1. dhcp La in P63/mmc, started as P63/mmc: r²SCAN density of states within about 0.2 eV of the Fermi level 1.514 states/eV per atom, shear modulus (Hill average) 13.90 GPa, Young's modulus (Hill average) 34.83 GPa, elastic constant C11 43.98 GPa, elastic constant C12 18.06 GPa, elastic constant C13 9.27 GPa; vs observed: shear modulus 14.9 GPa (dhcp), Young's modulus 39 GPa (polycrystal, 298 K, as-cast ingot with voids and Si impurity, tensile test)
2. hcp Co in P63/mmc: r²SCAN+rVV10 density of states within about 0.2 eV of the Fermi level 0.795 states/eV per atom, mean Fermi velocity 3.911 10⁵ m/s, spin polarisation near the Fermi level -69.53 %, largest spin moment on one atom 1.747 μB; vs observed: ordered moment 1.71 μB (powder, for Co)
3. Fe6Co in C2/m, -1.5% uniaxial strain along [001], other dimensions held: PBE density of states within about 0.2 eV of the Fermi level 0.766 states/eV per atom, spin polarisation near the Fermi level 24.09 %, largest spin moment on one atom 2.440 μB, uniaxial stress, positive in tension -5.041 GPa
4. tetragonal WSi₂ in I4/mmm, -1% strain applied along the [001] axis: PBE density of states within about 0.2 eV of the Fermi level 0.080 states/eV per atom